First-principles data

cubic AuMoZr2 (space group Fm-3m) (+3% biaxial strain in the (001) plane, other dimensions held) was studied in DFT-r2SCAN, where its DOS near EF (about ±0.2 eV) equals 0.809 states/eV per atom, its average band velocity magnitude at EF equals 3.973 10⁵ m/s, its strain-induced change in total energy equals 33.72 meV atom⁻¹ and its avg. in-plane stress (+ = tension) equals 8.896 GPa.
Within HSE06+BSE, Li2O (space group Pnma) (-0.5% uniaxial strain along [010]) is found to have a lowest direct exciton binding energy of 0.958 eV, a lowest dipole-allowed exciton energy of 6.601 eV and a refractive index at 589 nm including excitonic effects of 1.808. When unstrained Li2O (Fm-3m) is measured, the refractive index is 1.64 (at 590 nm).
Within DFT-r2SCAN, Ga2O3 (space group R3m) (-1.5% biaxial strain in the (0001) plane) is found to have a volume of 10 Å³ per atom. Experimentally, unstrained Ga2O3 (C2/m) has a volume of 10.44 Å³/atom (273 K, diffraction).
rhombohedral AuBi2Ga (space group R3m) was studied in DFT-PBEsol, where its elastic tensor component C13 equals 47.11 GPa, its elastic tensor component C33 equals 67.47 GPa, its elastic tensor component C44 equals 4.57 GPa, its isotropic Poisson ratio (VRH) equals 0.467, its longitudinal sound velocity vl (polycrystalline) equals 2.369 km/s and its transverse wave speed cT in a polycrystalline solid equals 0.588 km/s.
orthorhombic Ni2PdPtV2 (space group Pmm2) (-1.5% biaxial strain in the (100) plane, other dimensions held) was studied in DFT-r2SCAN, where its wavenumber of the lowest-lying optical phonon at the Brillouin zone centre (negative if imaginary) equals 80.75 cm^-1.
Within DFT-PBEsol, rhombohedral La2LiNbO6 (space group R3) is found to have a lattice constant a of 5.660 angstrom, a c-axis lattice parameter of 13.43 angstrom, a mass density of 6.332 g/cc and an average nearest-neighbor distance of 2.063 angstrom.
Within vdW-DF3-opt2, orthorhombic C2SiW (space group Pmc2_1) (on the lattice of TiSiC2) is found to have a DOS near EF (about ±0.2 eV) of 0.340 states/eV per atom.
hexagonal InN2STi4 (space group P-6m2) was studied in DFT-PBEsol, where its formation energy from the elements equals -1.5 eV/atom.
Within DFT (LDA), orthorhombic GaMn5 (space group Cmmm) is found to have a net magnetization of 0.6 μ_B/atom.
B20 GeRu (space group P2_13) (+1% uniaxial strain along [111]) was studied in BEEF-vdW (remark: without LO-TO splitting), where its ω_max(Γ) equals 286 cm^-1.
Within DFT (LDA), trigonal ordered AlP0.5As0.5 (space group P3m1) (on the lattice of Ga2PAs) is found to have a calculated minimum direct band gap of 1.911 eV.
Within revTPSS, RuIr (space group P4/nmm) (on the lattice of RuNi) is found to have a DOS near EF (about ±0.2 eV) of 0.736 states/eV per atom and an average band velocity magnitude at EF of 7.416 10⁵ m/s.
monoclinic Hf2Ni6Sc3Zr (space group C2/m) was studied in DFT-PBEsol (remark: doubtful: the cell and its end members may not have kept one structure), where its alloy formation enthalpy from the P4/mmm parent compounds ScZrNi2 and ScHfNi2 equals 0.045 meV atom⁻¹.
cubic Ba6HfO8 (space group Fm-3m) was studied in DFT-HSE06 (remark: without LO-TO splitting), where its ω_max(Γ) equals 561 cm^-1.
rhombohedral Au3B2 (space group R-3c) (on the lattice of Pt3B2) was studied in vdW-DF-C09, where its DOS near EF (about ±0.2 eV) equals 0.340 states/eV per atom.
rhombohedral C5HfMo2Si2 (space group R3m) was studied in PET-OMat-S (machine-learned potential), where its elastic tensor component C44 equals 20.87 GPa, its isotropic Poisson ratio (VRH) equals 0.375, its longitudinal sound velocity vl (polycrystalline) equals 6.287 km/s, its transverse wave speed cT in a polycrystalline solid equals 2.810 km/s and its Debye temperature from elastic wave velocities equals 406.1 K.